Calculated properties

hexagonal strontium nickelate (P63/mmc, #194), (11-20) plane strained biaxially by +2.4% by PET-MAD-S 1.6 (machine-learned potential) → volume 12.4 Å³ per atom
Ru (ruthenium metal), +0.75% strain applied along the [11-20] axis by OFR2 → volume 13.4 Å³ per atom; vs observed: unstrained Ru (P63/mmc): volume = 13.57 Å³/atom (diffraction)
Au2CuTe4Ti (I-42m, #121) by r2SCAN → volume 29.1 Å³ per atom
fcc Ir (Fm-3m), +3% biaxial strain in the (110) plane by optB88-vdW → volume 15.3 Å³ per atom; vs observed: unstrained Ir (Fm-3m): volume = 14.15 Å³/atom (diffraction)
IrS3Y4 (Cmmm, #65) by r2SCAN → volume 22.3 Å³ per atom
MgNi2Si2Sr (P-3m1, #164) by r2SCAN → volume 17.5 Å³ per atom
rhombohedral AlBiO3, (10-10) plane strained biaxially by +2% by HSE06 → volume 11.4 Å³ per atom
Ag2Al3Cu (P3m1, #156) by PBEsol → volume 15.4 Å³ per atom
F5Fr2Pt (P4/mmm, #123) by PBEsol → volume 22.9 Å³ per atom
B4Co3Fe (Pmm2, #25) by PBEsol → volume 7.6 Å³ per atom
IrLiSe2 (P-3m1, #164), at a pressure of 4 GPa by LDA → volume 16.3 Å³ per atom
CoNi2Sn (F-43m, #216) by SevenNet-0 (machine-learned potential) → volume 13.0 Å³ per atom
ordered Ge0.875Si0.125 (P-4m2, #115) by LAK → volume 23.7 Å³ per atom
ClFH8P2 (F-43m, #216) by vdW-DF3-opt1 → volume 10.6 Å³ per atom
ordered Sn0.5Ge0.5S0.5Se1.5 (P3m1, #156) by HSE06+D3 → volume 24.0 Å³ per atom
O9Pb3TaZr2 (P-3m1, #164) by PBEsol → volume 13.9 Å³ per atom